r2SCAN+rVV10 predicts that Tl5SrTiVS8 in P2 has a ΔH_f of -1.02 eV atom⁻¹.
r2SCAN gives MnF3 in R-3c a ΔH_f of -2.84 eV atom⁻¹. In the lab, MnF3 (C2/c) shows a formation enthalpy of -261 kcal/mol (298.15 K).
r2SCAN+rVV10 predicts that hexagonal lanthanum oxysulfide has a ΔH_f of -3.50 eV atom⁻¹. As measured, La2O2S (P-3m1) has a formation enthalpy of -1724 kJ/mol (powder, average of compiled experimental values).
r2SCAN+U gives FeTi6TaO16 in C2/m a ΔH_f of -3.11 eV atom⁻¹.